First-principles data

Compound; Symmetry; Case; Method; Remark; Result; measured
NaPF6; Fm-3m; -; PET-OMAD-S (machine-learned potential); -; bulk modulus B 22 GPa; -
FePtPdNi; Pmmm; at 16 GPa; PBE; -; "longest Ni bond length in the first coordination shell 2.667 angstrom; relative volume change -6.747 %"; -
Cd2ZnTe3; P-3m1; -; PBE; -; "crystallographic density D_x 6.861 g/cm3; average nearest-neighbor distance 2.980 angstrom; unit-cell edge length a 4.234 angstrom; lattice parameter c 10.49 angstrom; average distance from the Cd site to its 6 nearest neighbors 3.050 angstrom"; -
vacancy-ordered double perovskite Cs2TeCl6; Fm-3m; +2% biaxial strain in the (001) plane; PBEsol; -; cell volume per atom 32.3 Å3/atom; unstrained Cs2TeCl6 (Fm-3m): volume 31.69 Å³/atom (diffraction)
NbNiSi; F-43m; -; PET-OMat-S (machine-learned potential); -; bulk modulus B 181 GPa; -
Cd3Hg3Zn2Se8; Cmm2; -; PBEsol; -; ΔH_f -0.45 eV/atom; -
MnZrO3; R3c; -; SevenNet-0 (machine-learned potential); without LO-TO splitting; highest optical phonon frequency at Γ 681 1/cm; -
Nb; -; -; LAK; -; "DOS within ~0.2 eV of E_F 1.524 states/eV per atom; average electron speed at the Fermi level 5.469 10⁵ m/s"; -
Cd4Hg2SeTe5; P3m1; +2.4% (0001) biaxial strain, out-of-plane dimension fixed; PBEsol; doubtful; E_strain 10.60 meV/atom; -
HfTa2N3; P-3m1; -; PET-MAD-S 1.6 (machine-learned potential); -; "isotropic shear modulus μ (Hill approximation) 99.71 GPa; VRH Young's modulus 264.5 GPa; elastic stiffness constant C11 380.1 GPa; elastic stiffness constant C12 164.8 GPa; elastic stiffness constant C13 209.3 GPa; elastic stiffness constant C33 357.7 GPa"; -
NiFI; -; two-dimensional structure; PBE; -; magnetic moment 0.61 μB per atom; -
zinc-blende BP; F-43m; +2.4% biaxial strain in the (110) plane; PBEsol; without LO-TO splitting; highest optical phonon frequency at Γ 792 1/cm; unstrained BP (zinc blende, F-43m): highest zone-centre phonon 794 cm⁻¹ (300 K, Raman scattering)